hexagonal ordered Ta0.2Nb0.8N [P-6m2, no. 187], point defect C(N) (site 3 of 3), 5% C doping by DFT-r2SCAN → lattice constant a 2.954 Å, lattice constant c 14.38 Å, mean distance from the doped site to its 6 nearest neighbours 2.226 Å, change in volume per atom 0.238 %
Se5S [C2], Sb substituting for Se (site 1 of 3), 1 in 30 by PBE+D3(BJ) → lattice constant a 12.17 Å, lattice constant b 4.113 Å, lattice constant c 6.955 Å, mean distance from the doped site to its 2 nearest neighbours 2.608 Å, change in volume per atom -0.744 %
monoclinic zinc vanadium oxide (ZnV2O6) [C2, no. 5] by DFT-PBE → lattice constant a 10.23 Å, lattice constant b 3.656 Å, lattice constant c 6.885 Å
cubic vanadium hafnium silicide (V2HfSi) [Fm-3m, no. 225] by DFT-PBEsol (remark: doubtful) → lattice constant a 6.110 Å
trigonal tantalum tungsten molybdenum nitride (TaW2MoN4) [P-3m1, no. 164], vanadium-for-tantalum substitution, 1/4 substitution by DFT-r2SCAN → lattice constant a 2.851 Å, lattice constant c 11.52 Å, mean distance from the doped site to its 6 nearest neighbours 2.155 Å, change in volume per atom -1.128 %
Ti2ZrS6 [P-3m1] by r2SCAN+D3(BJ) → lattice constant a 3.502 Å, lattice constant c 17.17 Å
tetragonal ordered InSb0.5As0.5 [P-4m2, no. 115] by DFT-PBE → lattice constant a 4.542 Å, lattice constant c 12.79 Å
orthorhombic Ba2SiO4 by DFT-PBEsol → lattice constant a 7.458 Å, lattice constant b 5.751 Å, lattice constant c 10.20 Å; vs experiment: a = 7.513, b = 5.772, c = 10.225 Å (diffraction, on the paper's own axes)
orthorhombic hafnium iridium silicide (HfIrSi2) [Pmn21, no. 31] by DFT-PBE → lattice constant a 4.039 Å, lattice constant b 5.773 Å, lattice constant c 5.281 Å, density 11.51 g/cm³, mean distance to the nearest neighbour 2.551 Å, shortest distance between two atoms 2.472 Å
MgZnO2 [P3m1] by DFT-PBEsol → lattice constant a 3.265 Å, lattice constant c 5.124 Å, density 4.271 g/cm³, mean distance to the nearest neighbour 1.971 Å, shortest distance between two atoms 1.964 Å
tetragonal copper zinc lead sulfide (Cu2ZnPbS4) [I-4, no. 82] by DFT-PBEsol → lattice constant a 5.449 Å, lattice constant c 10.91 Å
monoclinic iridium platinum silicide (IrPtSi2) [P21/m, no. 11] by DFT-PBE → lattice constant a 5.471 Å, lattice constant b 3.577 Å, lattice constant c 6.092 Å, density 12.36 g/cm³, mean distance to the nearest neighbour 2.421 Å, β of the conventional cell 90.71 °
HfTiVN3 [P-3m1] by DFT-r2SCAN → lattice constant a 3.063 Å, lattice constant c 14.69 Å
HfWO4 [Cmmm], Sn substituting for W, 1 in 4 by DFT-PBEsol → lattice constant a 6.780 Å, lattice constant b 6.876 Å, lattice constant c 3.108 Å, mean distance from the doped site to its 6 nearest neighbours 2.169 Å, change in volume per atom 2.078 %
orthorhombic hafnium niobium nitride (HfNb8N9) [Imm2, no. 44], two solute atoms near each other by DFT-r2SCAN → lattice constant a 8.718 Å, lattice constant b 8.718 Å, lattice constant c 10.38 Å, shortest distance between the two Hf atoms 2.929 Å
rhombohedral lithium cadmium zinc fluoride (Li2CdZnF6) [R3, no. 146] by DFT-PBEsol → lattice constant a 5.228 Å, lattice constant c 14.08 Å
monoclinic Si4C3Ge [Pm, no. 6], point defect B(C) (site 3 of 3), 8.33% B doping by DFT-PBEsol → lattice constant a 5.460 Å, lattice constant b 3.175 Å, lattice constant c 5.804 Å, mean distance from the doped site to its 4 nearest neighbours 1.959 Å, change in volume per atom 0.898 %
Ti2AlN [P63/mmc] by DFT-PBE → lattice constant a 2.995 Å, lattice constant c 13.64 Å; vs experiment: a = 2.987 Å (powder, X-ray diffraction)
orthorhombic Ir [Cmcm, no. 63] by DFT-PBEsol → lattice constant a 2.719 Å, lattice constant b 4.714 Å, lattice constant c 4.414 Å, density 22.56 g/cm³, mean distance to the nearest neighbour 2.708 Å, mean distance from Ir to its 12 nearest neighbours 2.715 Å; vs experiment: Ir (fcc, Fm-3m): density = 22.65 g/cm³ (0 K)
trigonal cobalt nickel silicide (CoNi2Si6) [P-3m1, no. 164], point defect Au(Co), 1/4 substitution by DFT-PBE → lattice constant a 3.851 Å, lattice constant c 9.514 Å, mean distance from the doped site to its 8 nearest neighbours 2.519 Å, change in volume per atom 3.614 %
trigonal Sn3Ge5Si4 [P3m1, no. 156], point defect Al(Sn) (next to 3 Ge and 1 Si), 11.1% Al doping by DFT-r2SCAN → lattice constant a 4.066 Å, lattice constant c 20.40 Å, mean distance from the doped site to its 4 nearest neighbours 2.450 Å, change in volume per atom -1.467 %
monoclinic Cu3TeS3Cl [Cm, no. 8], ε_biaxial = +0.5%, strain plane (11-20) by DFT-PBE → lattice constant a 8.150 Å, lattice constant b 7.411 Å, lattice constant c 5.531 Å
tetragonal calcium fluoride (CaF2) [I4/mmm, no. 139], ε_biaxial = +1%, strain plane (001) by DFT-PBE → lattice constant a 3.939 Å, lattice constant c 5.487 Å
TeSe [P2], Sb substituting for Te (next to 2 Se), 8.33% Sb by r2SCAN+D3(BJ) → lattice constant a 5.474 Å, lattice constant b 4.344 Å, lattice constant c 7.671 Å, mean distance from the doped site to its 2 nearest neighbours 2.671 Å, change in volume per atom -1.841 %